Computed values

In2GaAlAs4 (space group Pmm2), ε_biax = -2.4% in the (100) plane
functional: DFT (PBE)
hole effective mass (harmonic mean over directions): 0.094 m_0

Pt8In2Te (space group P4/mmm)
functional: DFT (PBEsol)
a: 4.012 Å
unit-cell edge length c: 11.51 Å
density: 17.18 g/cm³
mean nearest-neighbour distance: 2.755 Å
shortest Pt–neighbor distance in the first coordination shell: 2.686 Å
largest Pt–ligand distance in the first coordination shell: 2.837 Å

MgFeF4 (space group Cmmm)
functional: DFT (PBEsol)
largest Fe–ligand distance in the first coordination shell: 2.086 Å

Al3Te4 (space group Fd-3m)
functional: r2SCAN meta-GGA
remark: without LO-TO splitting
maximum zone-center phonon frequency (no LO-TO splitting): 310 cm⁻¹

Hf3Si3N8 (space group C2)
functional: GLLB-SC
me*: 0.73 m_0

PbSnO2, freestanding sheet
functional: DFT (PBE)
E_vac − E_CBM: 2.17 eV

NaLiV2O4 (space group P-3m1), in the NaLiNb2O4 lattice
functional: PET-MAD-S 1.6 (machine-learned potential)
bulk elastic modulus: 78 GPa

InSe, sheet, +2% biaxial strain in its plane
functional: PBE0@PBE
E_vac − E_CBM: 4.32 eV

IrSi (iridium monosilicide) (space group P213), +1% uniaxial deformation along [001]
functional: DFT-LDA
ΔE vs. the undeformed cell: 1.029 meV per atom
tension-positive uniaxial stress: 2.501 GPa

VW2NbS8 (space group Pmm2)
functional: DFT-LDA
density of electronic states g(E) within roughly 0.4 eV on either side of the Fermi level: 0.389 states/eV per atom

LiBiHfZrO6 (space group I-4)
functional: DFT (PBE)
volume per atom: 13.4 Å^3/atom

InGaAlP3 (space group Imm2)
functional: r2SCAN meta-GGA
remark: doubtful: it includes the strain energy of another functional's geometry
E_form: -0.53 eV atom⁻¹

SnSi4C5 (space group R3m)
functional: PET-MAD-S 1.6 (machine-learned potential)
volume per atom: 11.5 Å^3/atom

Ge2SeS (space group P4/mmm)
functional: DFT (PBEsol)
bulk elastic modulus: 69 GPa

TiTaVSi6 (space group P2), +2% uniaxial deformation along [010]
functional: revTPSS
density of electronic states g(E) within roughly 0.2 eV on either side of the Fermi level: 0.311 states/eV per atom

In4P2AsSb (space group P-4m2), at p = 4 GPa
functional: HSE06 hybrid DFT
computed band gap: 0.75 eV

In2GaAlSe6 (space group P-6m2)
functional: MACE-MPA-0+D3(BJ) (machine-learned potential)
arithmetic mean of the Voigt and Reuss shear moduli: 15.37 GPa
VRH Young's modulus: 42.88 GPa
elastic stiffness c11: 89.19 GPa
elastic stiffness c12: 78.63 GPa
elastic stiffness c13: 40.19 GPa
elastic stiffness c33: 116.5 GPa

Cu2InAlO4 (space group Imm2)
functional: r2SCAN meta-GGA
remark: doubtful: it includes the strain energy of another functional's geometry
E_form: -1.77 eV atom⁻¹

ScZr2C3 (space group I4/mmm), ε_biax = +4.5% in the (110) plane
functional: DFT-LDA
density of electronic states g(E) within roughly 0.2 eV on either side of the Fermi level: 0.336 states/eV per atom
ΔE vs. the undeformed cell: 67.14 meV per atom
average in-plane stress (tensile positive): 17.91 GPa

Be2Zn3SeTe4 (space group Imm2)
functional: DFT-LDA
E_form: -0.41 eV atom⁻¹

SnS (space group F-43m)
functional: PW91
computed band gap: 0.00 eV
measured: SnS (alpha-SnS, orthorhombic Pnma): band gap 1.05 eV

Sr2SnTiO6 (space group Fm-3m), +2.4% uniaxial deformation along [110]
functional: PET-OMAD-S+D3(BJ) (machine-learned potential)
volume per atom: 12.5 Å^3/atom

KNaSe (space group P4/nmm)
functional: r2SCAN meta-GGA
lowest zone-centre optic mode frequency (negative when imaginary): 86.62 cm⁻¹

ScZrVMn (space group Pmmm)
functional: DFT (PBEsol)
remark: not the ground state
largest Mn–ligand distance in the first coordination shell: 2.829 Å

In4AlSb5 (space group R3m)
functional: DFT (PBEsol)
E_form: -0.07 eV atom⁻¹

Au2TaNbS6 (space group Pmc21)
functional: MACE-MPA-0 (machine-learned potential)
remark: doubtful: it relaxed to a cell whose proportions differ from the given one's by over 8%; without LO-TO splitting
maximum zone-center phonon frequency (no LO-TO splitting): 411 cm⁻¹

TaNbP2 (space group Imm2)
functional: MACE-MPA-0 (machine-learned potential)
bulk elastic modulus: 207 GPa

fluorite-type cobalt disilicide (space group Fm-3m), +1% uniaxial deformation along [111]
functional: DFT (PBE)
a: 5.367 Å
density: 4.946 g/cm³
mean nearest-neighbour distance: 2.322 Å
shortest Co–neighbor distance in the first coordination shell: 2.322 Å
largest Co–ligand distance in the first coordination shell: 2.331 Å
⟨ε⊥⟩: -0.302 %
measured: unstrained CoSi2 (cubic, Fm-3m): a = 5.364 Å, density 4.9 g/cm³ (298 K)

Sn2GeSi5 (space group Pm), +1.5% biaxial strain in the (100) plane
functional: r2SCAN meta-GGA
volume per atom: 24.3 Å^3/atom

V5B2Si (space group I4/mcm), uniaxial [110] strain of +2%, laterally clamped
functional: r2SCAN meta-GGA
density of electronic states g(E) within roughly 0.4 eV on either side of the Fermi level: 0.412 states/eV per atom
ΔE vs. the undeformed cell: 6.398 meV per atom
tension-positive uniaxial stress: 9.023 GPa

RuCoNi2 (space group R3m), in the FeCoNi2 lattice
functional: DFT (PBEsol)
density of electronic states g(E) within roughly 0.2 eV on either side of the Fermi level: 1.292 states/eV per atom
spin polarization P close to the Fermi level: -21.72 %
highest spin magnetic moment among all atomic sites: 1.559 Bohr magnetons

Sn2Ge2SeTe3 (space group Pm)
functional: HSE06@PBE
computed band gap: 0.49 eV